Compound & Space group & Case & Functional & Remark & Result & experimental value \\
\hline
LaPtSn & F-43m, cubic & - & SCAN & - & computed band gap 0.00 eV & - \\
Ta2NbWMo2 & Cmm2, orthorhombic & - & DFT (r2SCAN) & - & longest distance from Nb to its first shell of neighbours 2.817 Å & - \\
Ba4CaO5 & I4/mmm, tetragonal & - & DFT-PBEsol & doubtful: it includes the strain energy of another functional's geometry & formation energy -2.60 eV/atom & - \\
CsSnClI2 & Pmmm, orthorhombic & - & PET-OMAD-S (machine-learned potential) & without LO-TO splitting & highest zone-center phonon frequency 116 cm-1 & - \\
PdF2-type magnesium difluoride & - & under 5 GPa pressure & GW (G0W0 from PBEsol) & - & computed band gap 11.57 eV & MgF2 (P42/mnm) at ambient pressure: band gap = 12.2 eV \\
SbBr4 & Cmmm & - & vdW-DF & doubtful & density of states within about 0.4 eV of the Fermi level 0.493 states/eV per atom & - \\
zincblende boron nitride & - & - & GW (G0W0 from LDA) & - & computed smallest direct gap 11.07 eV & BN (hexagonal (layered), P63/mmc): smallest direct gap = 6.42 eV (film, 300 K, photocurrent excitation spectroscopy) \\
titanium monoaluminide & Pnma, orthorhombic & - & DFT (r2SCAN) & - & volume 16.0 Å³/atom & - \\
AlB7As8 & Pmm2 & - & rev-vdW-DF2 & - & volume 19.3 Å³/atom & - \\
MgCuPCl & P4/mmm, tetragonal & - & DFT (r2SCAN) & - & density of states within about 0.2 eV of the Fermi level 0.651 states/eV per atom & - \\
PtAgCuAl & Pmmm, orthorhombic & - & DFT-PBE & - & volume 14.9 Å³/atom & - \\
LiBiGe2O6 & P4/mmm, tetragonal & under 3 GPa pressure & DFT (r2SCAN) & - & lowest optical phonon at the zone centre (negative if imaginary) -219.0 cm⁻¹ & - \\